First-principles data

RuLaBa2O6 [P-1, #2], ε_[100] = +2%, uniaxial by PBEsol -> magnetic moment 0.3 μ_B/atom
Fe4YCaO7 [C2, #5] by r²SCAN -> magnetic moment 0.0 μ_B/atom
ReCoSr2O6 [I4/m, #87] by PBE+U -> magnetic moment 0.0 μ_B/atom
VZrHfTe6 [P3m1, #156], +4.5% uniaxial deformation along [1-100], cell otherwise fixed by PBE -> magnetic moment 0.1 μ_B/atom
MnSb [P63/mmc] by PBE -> magnetic moment 1.6 μ_B/atom [experimental value: saturation moment per atom 1.75 μB]
MnCuRbS2 [I-4m2, #119] by PBEsol -> magnetic moment 0.0 μ_B/atom
Ni3Pt2Co4Fe5 [P4mm, #99], +3% uniaxial deformation along [001], cell otherwise fixed by PBE -> magnetic moment 1.7 μ_B/atom
MnLiRb3O4 [C2/c, #15] by PBE+U -> magnetic moment 0.3 μ_B/atom
SbCoO3 [R3, #146] by PBE -> magnetic moment 0.0 μ_B/atom
CuV2Si4 [Cmcm, #63] by PBE -> magnetic moment 0.0 μ_B/atom
HfVSe2Te2, sheet by HSE03 -> magnetic moment 0.3 μ_B/atom
CoNi3Cu8 [Pm-3m] by AM05 -> magnetic moment 0.1 μ_B/atom
Ni3Pt3Fe2 [P-4m2, #115], (001) plane strained biaxially by -3%, remaining dimensions unchanged by PBEsol -> magnetic moment 1.1 μ_B/atom
VPbGd3O8 [Cmcm, #63] by PBE+U -> magnetic moment 0.0 μ_B/atom
Ni3In [I4/mmm, #139], at the lattice parameters of TaNi3 by PBEsol -> magnetic moment 0.0 μ_B/atom
Bi4CrMo [C2, #5], +3% uniaxial deformation along [001], cell otherwise fixed by PBEsol -> magnetic moment 0.0 μ_B/atom
CrTiO3 [R-3, #148] by LDA -> magnetic moment 0.5 μ_B/atom
Ni3Co5Fe8 [P2/m, #10], (001) plane strained biaxially by -1.6% by PBEsol -> magnetic moment 2.1 μ_B/atom
CuCo7 [P4/mmm], -1.5% biaxial strain in the (001) plane, other dimensions held by PBE -> magnetic moment 1.4 μ_B/atom
VBiS4 [P-6m2, #187] by PBE+D3(BJ) -> magnetic moment 0.1 μ_B/atom
Pb2TiMnO6 [P4/mmm] by WC -> magnetic moment 0.3 μ_B/atom
CsCl-type iron monoaluminide, (001) plane strained biaxially by +1.6% by PBEsol -> magnetic moment 0.4 μ_B/atom
NiFeB2 [Amm2, #38], ε_[010] = -1%, uniaxial by AM05 -> magnetic moment 0.2 μ_B/atom
CdEu2P2 [Cmc2_1, #36] by PBE+U -> magnetic moment 2.8 μ_B/atom